DFT results

ScInGa2O6 (P-3m1), -2% biaxial strain in the (0001) plane
functional: HSE06
theoretical lowest direct band-gap energy E_dir: 4.119 eV

zinc-blende SiGe (F-43m), +2.25% shear strain between [110] and [001]
functional: GFN1-xTB (tight binding)
remark: without LO-TO splitting
highest-frequency Γ mode without LO–TO splitting: 338 1/cm
experiment: Si0.5Ge0.5 (diamond-type random alloy, Fd-3m): highest zone-centre phonon = 490 cm⁻¹ (film, 300 K, Raman scattering)

RbBC7 (Amm2, orthorhombic)
functional: PET-OMAD-S (machine-learned potential)
formation energy per atom: -0.10 eV/atom

ordered Mg0.25Zn0.75O (P3m1, trigonal), uniaxial [1-100] strain of +1.6%, laterally clamped
functional: WC
hole effective mass (harmonic mean over directions): 0.659 m0

BiLiSCl2 (Cmcm, orthorhombic)
functional: PBE+D3
theoretical energy band gap: 2.36 eV

B2 MgLa, +0.5% equibiaxial strain in (110)
functional: PBE
average DOS within approximately ±0.2 eV of the Fermi level: 1.062 states/eV per atom
⟨vF⟩: 3.381 10⁵ m/s
total energy per atom referenced to zero strain: 0.366 meV per atom
half-trace of the in-plane stress tensor (compression negative): 0.389 GPa

RuMoSi (P-62m, hexagonal)
functional: r2SCAN+rVV10
remark: doubtful: the average over energy may be far from the value at the Fermi level itself, and can even change the other way
average DOS within approximately ±0.2 eV of the Fermi level: 0.980 states/eV per atom

Al2InN3 (Cm, monoclinic), +1.6% equibiaxial strain in (100)
functional: PBE
total energy per atom referenced to zero strain: 5.674 meV per atom
half-trace of the in-plane stress tensor (compression negative): 4.677 GPa

A15 trivanadium silicide, +1% equibiaxial strain in (111)
functional: PET-MAD-S 1.6 (machine-learned potential)
total energy per atom referenced to zero strain: 2.355 meV per atom
half-trace of the in-plane stress tensor (compression negative): 2.964 GPa

K3Sb (potassium antimonide) (P6_3/mmc, hexagonal)
functional: PW91
theoretical energy band gap: 0.41 eV
experiment: band gap = 1.1 eV (α)

PtSrAs (P6_3/mmc, hexagonal), [1-100] axis strained uniaxially by -3.6%
functional: WC
average DOS within approximately ±0.2 eV of the Fermi level: 0.595 states/eV per atom
total energy per atom referenced to zero strain: 10.17 meV per atom
σ (uniaxial, tension positive): -3.866 GPa

KLiMnS2 (I-4m2)
functional: PW91
remark: not the ground state
theoretical energy band gap: 0.47 eV

Li3AlH6 (lithium aluminum hexahydride) (R-3, rhombohedral), [0001] axis strained uniaxially by +1%
functional: PBEsol
lattice parameter along the a axis: 7.924 angstrom
c lattice constant: 9.450 angstrom
ρ_calc: 1.044 g/cm³
mean nearest-neighbour distance: 1.789 angstrom
smallest first-neighbour distance of hydrogen: 1.743 angstrom
maximum first-shell bond length around hydrogen: 2.048 angstrom
experiment: unstrained Li3AlH6 (R-3): density = 1.02 g/cm³; unstrained Li3AlH6 (rhombohedral, R-3): a = 8.071, c = 9.513 Å (powder, hexagonal setting, quoted experimental data)

ordered Cd0.625Zn0.375S0.125Se0.875 (R3m, rhombohedral), -1.2% equibiaxial strain in (0001)
functional: PBEsol
lattice parameter along the a axis: 4.099 angstrom
c lattice constant: 82.95 angstrom
ρ_calc: 5.543 g/cm³
mean nearest-neighbour distance: 2.513 angstrom
smallest first-neighbour distance of cadmium: 2.507 angstrom
maximum first-shell bond length around cadmium: 2.632 angstrom

ordered W0.5Mo0.5O3 (P2_1, monoclinic), +1.6% equibiaxial strain in (001)
functional: PET-MAD-S 1.6 (machine-learned potential)
frequency of the lowest Γ-point optical mode (negative values denote imaginary frequencies): 69.03 1/cm

RbZn4As3 (P4/mmm), +1.5% biaxial strain in the (001) plane
functional: PET-OMat-S (machine-learned potential)
frequency of the lowest Γ-point optical mode (negative values denote imaginary frequencies): 37.68 1/cm

B2 ruthenium aluminide, -2.4% equibiaxial strain in (001)
functional: PBEsol
ρ_calc: 8.267 g/cm³
mean nearest-neighbour distance: 2.558 angstrom
smallest first-neighbour distance of aluminum: 2.558 angstrom
maximum first-shell bond length around aluminum: 2.558 angstrom
lattice strain Δd/d0 of the (001) planes: 2.421 %
experiment: unstrained RuAl (B2, Pm-3m): density = 7.95 g/cm³

Y2O3 (yttrium oxide) (R-3c, rhombohedral), +1.5% equibiaxial strain in (0001)
functional: PBEsol
atomic volume: 14.5 Å³ per atom
experiment: unstrained Y2O3 (Ia-3): volume = 15.07 Å³/atom (298 K, diffraction)

ordered Sc0.25Ga0.5Al0.25N (P4mm, tetragonal)
functional: PBE
theoretical energy band gap: 0.89 eV

ordered GaAs0.5Sb0.5 (P3m1, trigonal)
functional: PBE
atomic volume: 26.9 Å³ per atom

AlLuLa2O6 (P4/mmm, tetragonal)
functional: LAK
formation energy per atom: -3.51 eV/atom

SnCa (Cmcm, orthorhombic)
functional: PET-OMat-S (machine-learned potential)
atomic volume: 30.8 Å³ per atom

SnZrSe3Te, two-dimensional (2D) nanosheet
functional: PBE
remark: doubtful
average DOS within approximately ±0.2 eV of the Fermi level: 0.175 states/eV per atom

Fe4Co3Ni (Cmmm), -1.5% biaxial strain in the (001) plane
functional: WC
average DOS within approximately ±0.2 eV of the Fermi level: 1.026 states/eV per atom
degree of spin polarisation around EF: -71.64 %
largest single-site spin moment (m_max): 2.668 μ_B

wurtzite magnesium telluride (P6_3mc, hexagonal), (0001) biaxial strain, ε∥ = +2.4%, ε⊥ = 0
functional: r2SCAN+D3(BJ)
total energy per atom referenced to zero strain: 10.21 meV per atom
half-trace of the in-plane stress tensor (compression negative): 1.990 GPa

SnTi2Pb3O9 (Cm, monoclinic)
functional: PBE
CBM effective mass: 1.33 m0

Al4Ni3Pd (P4/mmm, tetragonal)
functional: rSCAN
theoretical energy band gap: 0.00 eV

NiPtIr2Si4 (Pm, monoclinic)
functional: PBEsol
average DOS within approximately ±0.2 eV of the Fermi level: 0.189 states/eV per atom

ordered Al0.5Ga0.5N (P3m1, trigonal), -2% equibiaxial strain in (11-20)
functional: HSE06@PBE
theoretical lowest direct band-gap energy E_dir: 4.404 eV

BiKO2 (R-3m, rhombohedral), lattice parameters set to RbBiO2 values
functional: mBJ
theoretical energy band gap: 1.91 eV

BiSbS3 (R3m, rhombohedral)
functional: GW (G0W0@PBE)
theoretical lowest direct band-gap energy E_dir: 0.711 eV

FeW (Cmmm, orthorhombic), -1.2% equibiaxial strain in (001)
functional: PBEsol
theoretical energy band gap: 0.00 eV